Computed values

When AgAuSc2O4 [P2/c] is calculated with HSE06, the calculated least direct gap is 3.56 eV and the calculated band gap with spin-orbit coupling is 3.21 eV.
When Na2Li2Sr2CaSi2N6 [Cm] is calculated with HSEsol, the calculated least direct gap is 3.56 eV, the calculated band gap with spin-orbit coupling is 3.35 eV, the density is 3.47 g/cm³ and the energy above competing phases is 96 meV/atom.
We ran HSE06 on CaCoZr2O6 [R-3] and found that its calculated least direct gap is 4.42 eV.
We ran HSE06 on Sr3Al2Si3O12 [Ia-3d] and found that its calculated least direct gap is 6.41 eV.
We ran HSE06 on Ca2GaSbO6 [R3] and found that its calculated least direct gap is 5.53 eV and its calculated band gap with spin-orbit coupling is 5.23 eV.
We ran HSE06 on Sn3Nb4O16 [C2] and found that its calculated least direct gap is 4.55 eV, its density is 5.84 g/cm³ and its energy above competing phases is 90 meV/atom.
When α-bismuth oxide [P2_1/c] is calculated with r²SCANh, the calculated least direct gap is 3.66 eV, the density is 9.28 g/cm³ and the energy above competing phases is -41 meV/atom. In the lab, it shows a density of 9.37 g/cm³ (α (bismite), calculated from unit cell, X-ray density). In the lab, Bi2O3 (β, tetragonal, P-421c) shows a band gap of 2.58 eV.
When thallium chloride (TlCl) [Pnma] is calculated with HSE06, the calculated least direct gap is 3.19 eV and the calculated band gap with spin-orbit coupling is 3.01 eV. Experiment gives TlCl (CsCl structure, Pm-3m) a smallest direct gap of 3.41 eV (4.2 K, X6+ to X6-). Experiment gives TlCl (cubic, Pm-3m) a band gap of 3.2 eV.
When SiB3 [Imma] is calculated with HSE06, the calculated least direct gap is 2.22 eV. Experimentally, SiB3 (Imma) has a band gap of 2.0 eV (diffuse reflectance).
We ran HSE06 on LuAsO4 [I41/amd] and found that its calculated least direct gap is 6.03 eV, its density is 6.86 g/cm³ and its energy above competing phases is -185 meV/atom.
When TlSbO3 [R-3] is calculated with HSE06, the calculated least direct gap is 3.39 eV.
We ran HSE06 on BaLu2S4 [Cmcm] and found that its calculated least direct gap is 2.49 eV and its calculated band gap with spin-orbit coupling is 2.16 eV.
When Cd2Zn3I8 [P2_1/m] is calculated with r²SCANh, the calculated least direct gap is 3.30 eV, the density is 4.70 g/cm³ and the energy above competing phases is 21 meV/atom.
We ran HSE06 on cubic GaMo4S8 and found that its calculated least direct gap is 1.10 eV.
When Ba2CuO3 [Immm] is calculated with r²SCAN+rVV10, the calculated least direct gap is 1.03 eV and the calculated band gap with spin-orbit coupling is 0.88 eV.
We ran HSE06 on silicon carbide (SiC) [Pbca] and found that its calculated least direct gap is 3.24 eV. Experimentally, SiC (3C, F-43m) has a smallest direct gap of 5.8 eV (X5v-X1c critical point transition, assigned with band calculation, reflectivity).
We ran HSE06 on alpha-vanadium pentoxide [Pmmn] and found that its calculated least direct gap is 3.63 eV. Experimentally, V2O5 (Pmmn) has a smallest direct gap of 2.3 eV (powder, diffuse reflectance).
When Na14Cd3Sb4O20 [P-1] is calculated with HSE06, the calculated least direct gap is 3.27 eV.
When kesterite copper zinc silicon sulfide [I-4] is calculated with r2SCAN, the calculated least direct gap is 2.06 eV. In the lab, Cu2ZnSiS4 (wurtz-stannite, Pmn21) shows a smallest direct gap of 3.39 eV (single crystal, E perpendicular to c, extrapolated to 0 K, piezoreflectance).
We ran r2SCAN on Hg5Cd5Te2S8 [P2_1] and found that its calculated least direct gap is 0.46 eV.
We ran HSE06 on YAl3C3 [Pnma] and found that its calculated least direct gap is 0.93 eV and its calculated band gap with spin-orbit coupling is 0.77 eV.
When WSeS [P-3m1] is calculated with HSE06+D3, the calculated least direct gap is 2.29 eV, the calculated band gap with spin-orbit coupling is 1.06 eV, the density is 9.16 g/cm³ and the energy above competing phases is 10 meV/atom. When WSeS (P3m1) is measured, the optical gap is 1.9 eV (film, 1 layer, 0 K, photoluminescence). When WSeS (alloy, P63/mmc) is measured, the optical gap is 1.77 eV (1 layer, micro-photoluminescence peak).
When ordered In0.5Ga0.5Se [P6_3mc] is calculated with HSE06, the calculated least direct gap is 1.31 eV and the calculated band gap with spin-orbit coupling is 1.28 eV.
When Cs2MgBeAs2 [Ibam] is calculated with HSE06, the calculated least direct gap is 1.52 eV and the calculated band gap with spin-orbit coupling is 1.42 eV.
We ran HSE06 on Sr4Cu2MgTe2Se2F4 [P-4m2] and found that its calculated least direct gap is 2.11 eV, its density is 5.11 g/cm³ and its energy above competing phases is 58 meV/atom.
We ran HSE06 on cadmium sulfide (CdS) [C2/m] and found that its calculated least direct gap is 2.27 eV. In experiments on CdS (P63mc), the band gap is 2.4 eV (295 K).
When NaLiAc2O2Te2 [P4/nmm] is calculated with HSE06, the calculated least direct gap is 3.15 eV and the calculated band gap with spin-orbit coupling is 2.81 eV.
We ran HSE06 on Al2SbAs [Pmc21] and found that its calculated least direct gap is 1.54 eV and its calculated band gap with spin-orbit coupling is 1.41 eV.
We ran r2SCAN on ZrOSe [P4/nmm] and found that its calculated least direct gap is 1.01 eV.
We ran HSE06 on Ga3AlO6 [R3] and found that its calculated least direct gap is 5.45 eV and its calculated band gap with spin-orbit coupling is 5.26 eV. Measurements on Al0.5Ga1.5O3 (alloy, monoclinic beta, C2/m) find a band gap of 5.15 eV (film, XPS energy loss onset).
We ran HSEsol on AgIn3As2Se2 [P-4m2] and found that its calculated least direct gap is 0.44 eV, its density is 5.76 g/cm³ and its energy above competing phases is 8 meV/atom.
We ran HSE06 on tetragonal germanium dioxide and found that its calculated least direct gap is 3.82 eV. Measurements on it find a band gap of 4.68 eV (rutile, 10 K, optical absorption).